Calculated properties

| Crystal | Space group | Functional | Volume [Å³ per atom] | observed |
|---|---|---|---|---|
| Sc5GaN6 | P-3m1 | GGA-PBEsol | 11 | - |
| fcc Ir | - | AM05 | 14 | volume 14.15 Å³/atom (diffraction) |